{"formula": "orthorhombic LiTl2NbS4 (lithium thallium niobium sulfide)", "sg": "No. 70", "xc": "r2SCAN+rVV10", "volume per atom [Å³ per atom]": 26.5}
{"formula": "cubic Pt2ZrIn intermetallic", "sg": "No. 225", "xc": "r2SCAN", "volume per atom [Å³ per atom]": 18.1}
{"formula": "rhombohedral Ba2FeOsO6 (barium iron osmium oxide)", "sg": "No. 166", "xc": "r2SCAN+U", "volume per atom [Å³ per atom]": 13.7}
{"formula": "Ca2AlVO6", "sg": "P21/c", "xc": "r2SCAN", "volume per atom [Å³ per atom]": 10.2}
{"formula": "orthorhombic La4AuGe3 (lanthanum gold germanide)", "sg": "No. 25", "xc": "r2SCAN", "volume per atom [Å³ per atom]": 27.5}
{"formula": "tetragonal FeCo2Al3 intermetallic", "sg": "No. 123", "xc": "r2SCAN", "volume per atom [Å³ per atom]": 11.8}
{"formula": "tetragonal K2BaRhO4 (potassium barium rhodium oxide)", "sg": "No. 119", "xc": "r2SCAN", "volume per atom [Å³ per atom]": 17.4}
{"formula": "triclinic C10H6Cl2N2S2", "sg": "No. 2", "xc": "r2SCAN+rVV10", "volume per atom [Å³ per atom]": 12.2, "experiment": "volume 12.72 Å³/atom (153 K, diffraction)"}